Calculations on the neutral Ti vacancy (VTi) in TiMoS4 [P-6m2, no. 187] (supercell size: 24 atoms) with PBE+D3(BJ) (remark: doubtful: the cell, or its vacuum, may be too small for this result) yield a DOS near EF (about ±0.4 eV) of 0.103 states/eV per atom.

With DFT (PBE), we obtain for the (10-10) HfTaC2 surface [R-3m, no. 166] (thickness t = 5.5 Å) a DOS near EF (about ±0.2 eV) of 0.554 states/eV per atom.

With DFT (r2SCAN), we obtain for the (110) rock-salt SnTe surface [Fm-3m, no. 225] (thickness t = 9.1 Å) a surface energy γ of 0.21 J/m2.

With GLLB-SC, we obtain for the (010) Cd2ZnTe3 surface [Imm2, no. 44] (thickness t = 20.2 Å) a computed VBM–CBM gap of 2.02 eV.

With DFT (PBEsol), we obtain for TiCoNiSi6 [P3m1, no. 156] a DOS near EF (about ±0.4 eV) of 0.281 states/eV per atom.

Calculations on the (001) rutile-type WO2 surface (thickness t = 6.7 Å) with DFT (PBEsol) yield a workfunction of 4.02 eV. In the lab, WO2 (P21/c) shows a work function of 4.95 eV.

With rev-vdW-DF2, we obtain for a 2D sheet of TiPtSe2Te2 [Pm, no. 6] (1-layer slab) a ΔEf of -0.51 eV atom⁻¹.

Calculations on ZrCoNiSi2 [I-4m2] with DFT (PBEsol) yield an atomic volume of 13.3 Å³/atom.

Calculations on Ga4AlB3N4As4 [P3m1, no. 156] with r²SCAN+rVV10 yield a DOS near EF (about ±0.4 eV) of 0.052 states/eV per atom.

Calculations on the (001) beta-NiH surface (thickness t = 7.4 Å) with DFT (PBEsol) yield a workfunction of 4.99 eV.

Calculations on the neutral As vacancy (VAs) (site 1 of 4) in ordered Ga0.75Al0.25As [P3m1, no. 156] (supercell size: 32 atoms) with DFT (r2SCAN) (remark: doubtful: the moment doesn't fit the electron count, so bands are partly filled on this k-mesh) yield a total spin moment ms of the cell of 0.890 μB and a highest spin magnetic moment among all atomic sites of 0.061 μB.

Calculations on the (100) TiMo surface [Cmmm, no. 65] (thickness t = 6.3 Å) with DFT (PBEsol) yield a ⟨dNN⟩ of 2.553 Å, a separation of the film's two opposite outermost atomic planes of 4.612 Å and a separation of the closest pair of atoms of 2.552 Å.

Calculations on a Pb substitutional on In (PbIn) in ordered In0.5Ga0.5P0.5Sb0.5 [R3m, no. 160] (1 out of 7) with DFT (PBE) yield a unit cell dimension a of 4.322 Å, a unit-cell edge length c of 21.38 Å, a ⟨d⟩ from the doped site to its 4 NNs of 2.810 Å and a change in cell volume per atom of 1.461 %.

Calculations on LiP5 [Pna21] with DFT (PBEsol) yield a computed VBM–CBM gap of 1.19 eV.

With DFT (PBE), we obtain for C substituting for N (next to 2 Al) in YScAl4N6 [Cm] (5.56% C) a total spin moment ms of the cell of 0.998 μB and a highest spin magnetic moment among all atomic sites of 0.307 μB.

Calculations on rock-salt NiO with DFT (PBE) (remark: not the ground state; doubtful) yield a DOS near EF (about ±0.2 eV) of 0.757 states/eV per atom, an average electron speed at the Fermi level of 3.330 10⁵ m/s, a spin polarization P close to the Fermi level of -9.71 % and a highest spin magnetic moment among all atomic sites of 1.218 μB. In the lab, it shows an ordered moment of 1.698 μB (for Ni, 300 K, neutron powder diffraction).

Calculations on the (11-20) B3P2Sb surface [P3m1, no. 156] (thickness t = 8.5 Å) with DFT (PBE) yield a computed direct band gap of 0.336 eV.

Calculations on Ag on a lattice site (AgIn) in bcc In (1 out of 32) with DFT (r2SCAN) yield a unit cell dimension a of 3.747 Å, a ⟨d⟩ from the doped site to its 8 NNs of 3.046 Å and a change in cell volume per atom of -1.194 %.

Calculations on ordered Sc0.6In0.4N [C2/m, no. 12] with DFT (PBEsol) yield a computed direct band gap of 1.466 eV.

With DFT (PBE), we obtain for CuCrAsBr [R3m, no. 160] a highest spin magnetic moment among all atomic sites of 2.872 μB.

Calculations on a Ga substitutional on Pt (GaPt) in TiPtS2Se2 [P-3m1, no. 164] (1 out of 4) with rev-vdW-DF2 yield a substitutional energy of -0.17 eV.

Calculations on the (010) surface of MgZn2O3 [Imm2] (9.7 Å film) with DFT (PBEsol) yield a surface energy γ of 1.07 J/m2.

Calculations on the (001) surface of B20 NiSi [P213] (4.5 Å film) with DFT (r2SCAN) yield a surface energy γ of 1.03 J/m2.

Calculations on the (110) surface of AlSb [F-43m] (6.5 Å film) with DFT (LDA) yield a surface energy γ of 0.74 J/m2.

With rVV10, we obtain for an In substitutional on Ti (InTi) in 1T-TiSe2 [P-3m1, no. 164] (1 out of 9) a DOS near EF (about ±0.4 eV) of 0.358 states/eV per atom.

Calculations on Be6TeSe5 [Cm, no. 8] with GFN1-xTB (tight binding) yield an isotropic shear modulus μ (Hill approximation) of 66.38 GPa, an aggregate Young's modulus Y (VRH) of 158.6 GPa, a frequency of the highest optical mode at Γ in the computed cell of 676.7 cm^-1, a ΔH_mix relative to BeSe (F-43m) and BeTe (F-43m) of 23.20 meV per atom, a ν (Hill average) of 0.195 and a speed of sound (longitudinal, polycrystalline) of 6.249 km s⁻¹.

With PET-MAD-S 1.6 (machine-learned potential), we obtain for In substituting for Sb in rhombohedral Sb [R-3m] (1 in 32) a substitutional energy of -0.02 eV.

Calculations on the (100) Te2Se surface [C2, no. 5] (thickness t = 10.8 Å) with DFT (PBEsol) yield a ⟨dNN⟩ of 2.646 Å, a separation of the film's two opposite outermost atomic planes of 9.191 Å and a separation of the closest pair of atoms of 2.590 Å.

Calculations on Ca6N2BiSb [Fm-3m, no. 225] with DFT (PBE) yield an electron effective mass m* of 0.15 m_e.

Calculations on the (10-11) surface of hcp Cd [P63/mmc] (9.5 Å film) with DFT (PBE) (remark: doubtful: the cells may differ in a second way, such as a distortion that only some of them made, so their differences needn't come from the stated change) yield a DOS near EF (about ±0.2 eV) of 0.279 states/eV per atom.

With DFT (PBE), we obtain for the (001) gamma-LiAlO2 surface (thickness t = 7.9 Å) an IP of 6.28 eV.

Calculations on a C substitutional on N (CN) in Ca2N [R-3m, no. 166] (C doping level: 25%) with optB88-vdW yield a DOS near EF (about ±0.4 eV) of 0.420 states/eV per atom.